First-principles data

PtS in P42/mmc / PET-OMat-S (machine-learned potential) / second-order elastic constant C44 31.86 GPa / ν (Hill average) 0.363 / speed of sound (longitudinal, polycrystalline) 3.985 km/s / transverse acoustic velocity v_T in polycrystalline form 1.849 km/s / Debye temperature derived from elastic moduli 232.2 K
FeCo3 in Pm-3m / PBEsol / length of lattice vector a 3.487 Å / mass density 9.109 g/cc / average nearest-neighbor distance 2.466 Å
MgPbS2 in R3m / PET-MAD-S 1.6 (machine-learned potential) / lowest ω_opt(Γ) (< 0 if imaginary) 33.87 1/cm
Sr2ScNbO6 in P4/mmm / PBEsol / length of lattice vector a 4.031 Å / unit-cell edge length c 8.109 Å / mass density 5.155 g/cc / average nearest-neighbor distance 2.127 Å
SnS2, 2D slab / PBEsol / IP 6.73 eV
WSSe, sheet / HSE06 (remark: doubtful) / IP 6.15 eV
HfNbO4 in P-4m2, uniaxial strain ∥ [001]: +1.2% / PET-OMAD-S (machine-learned potential) / energy difference ΔE with respect to the unstrained lattice 1.289 meV per atom / applied uniaxial stress (σ > 0 for tension) 3.212 GPa
Ge2Ga2Te5 in R3m / rev-vdW-DF2 / ΔH_f -0.15 eV/atom
α-LiFeO2-type LiInO2, biaxial ε_∥ = +1.5%, (001) plane / PBEsol / lowest ω_opt(Γ) (< 0 if imaginary) 137.9 1/cm / average electronic part of the relative permittivity 4.488 / mean long-wavelength refractive index 2.119 / birefringence (n_e − n_o) -0.026
Pt2Ru2GeSi3 in Pm, -3% biaxial strain in the (001) plane / PET-OMAD-S (machine-learned potential) / energy difference ΔE with respect to the unstrained lattice 27.65 meV per atom / mean in-plane stress σ_∥ (positive = tensile) -10.88 GPa
AlB2-type ZrB2 in P6/mmm, uniaxial strain ∥ [11-20]: +1.2% / PET-OMat-S (machine-learned potential) / energy difference ΔE with respect to the unstrained lattice 2.166 meV per atom / applied uniaxial stress (σ > 0 for tension) 5.568 GPa
VSe2, sheet / PBE / largest local magnetic moment (spin contribution) 0.873 Bohr magnetons
CSi7 in Amm2, under biaxial strain of +2.4% in the (100) plane, other dimensions fixed / PBEsol / density of states within about 0.2 eV of the Fermi energy 0.101 states/eV per atom / energy difference ΔE with respect to the unstrained lattice 15.59 meV per atom / mean in-plane stress σ_∥ (positive = tensile) 5.798 GPa
antifluorite Mg2Sn in Fm-3m / vdW-DF2 (remark: doubtful) / density of states within about 0.2 eV of the Fermi energy 0.127 states/eV per atom
Pb4Ti2Sb2O13 in Imm2, biaxial ε_∥ = +0.75%, (100) plane / PBE / longest center-to-vertex distance in the Pb coordination polyhedron 2.999 Å / strain perpendicular to the (100) plane -0.478 %
AlN, biaxial ε_∥ = -0.5%, (0001) plane / GW (G0W0@PBE) / calculated E_g^dir 5.767 eV [lab value: unstrained AlN (wurtzite, P63mc): band gap = 6.23 eV (direct)]
Nb2WMo in P2/m, biaxial ε_∥ = -2.4%, (100) plane / LDA / length of lattice vector a 2.840 Å / unit cell dimension b 4.372 Å / unit-cell edge length c 5.139 Å / mass density 12.30 g/cc / average nearest-neighbor distance 2.691 Å / distance from tungsten to the closest atom in its first coordination shell 2.697 Å
VWS3Se in P3m1 / rev-vdW-DF2 / average volume per atom 18.1 Å³/atom
Li2H2SbCl in Pm / PBE / mass density 2.514 g/cc / average nearest-neighbor distance 2.033 Å / length of lattice vector a 4.783 Å / unit cell dimension b 4.033 Å / unit-cell edge length c 5.928 Å / β (conventional cell) 91.24 °
lonsdaleite (C), biaxial ε_∥ = -2%, (0001) plane / PBE / harmonic average of the effective mass of holes over crystal directions 0.455 m0 / energy difference ΔE with respect to the unstrained lattice 20.05 meV per atom / mean in-plane stress σ_∥ (positive = tensile) -28.15 GPa [lab value: C (diamond, Fd-3m): hole mass = 1.1 m_e (single crystal, 1e+16 carriers per cm³, 300 K, type IIb, p-type, optical)]
wurtzite ZnS in P63mc, +1% biaxial strain in the (10-10) plane / PET-OMat-S (machine-learned potential) / average volume per atom 20.5 Å³/atom [lab value: unstrained ZnS (P63mc): volume = 19.81 Å³/atom (diffraction)]
CdHgZnTe3 in Cm / MACE-MPA-0+D3(BJ) (machine-learned potential) / lowest ω_opt(Γ) (< 0 if imaginary) 27.21 1/cm
Zr3Al3C5 in P63/mmc / PBEsol / average volume per atom 12.0 Å³/atom
L12 YAl3 / PET-MAD-S 1.6 (machine-learned potential) / lowest ω_opt(Γ) (< 0 if imaginary) 154.3 1/cm
Pt2CoIrSi4 in Pm / PET-OMat-S (machine-learned potential) / ΔH_f -0.65 eV/atom
Ga2NP in Amm2 / vdW-DF-C09 (remark: doubtful: it relaxed to a cell whose proportions differ from the given one's by over 8%) / average volume per atom 16.0 Å³/atom
Li2PbTiO4 in I-4m2 / GLLB-SC (remark: doubtful) / electron effective mass m* 1.04 m0
LiAg2Al in Fm-3m / PBEsol / Debye temperature derived from elastic moduli 315.3 K
PdHfO3 in R-3, uniaxial strain ∥ [0001]: +2% / r2SCAN / average volume per atom 12.6 Å³/atom
WMo in P4/mmm / PBE / density of states within about 0.2 eV of the Fermi energy 0.548 states/eV per atom
PdNi2 in P-3m1 / PBE / density of states within about 0.2 eV of the Fermi energy 1.672 states/eV per atom / ⟨v_F⟩ 2.518 10⁵ m/s / spin polarisation in the vicinity of the Fermi level -77.00 % / largest local magnetic moment (spin contribution) 0.784 Bohr magnetons
WMo2 in C2/m / PET-MAD-S 1.6 (machine-learned potential) / average volume per atom 15.9 Å³/atom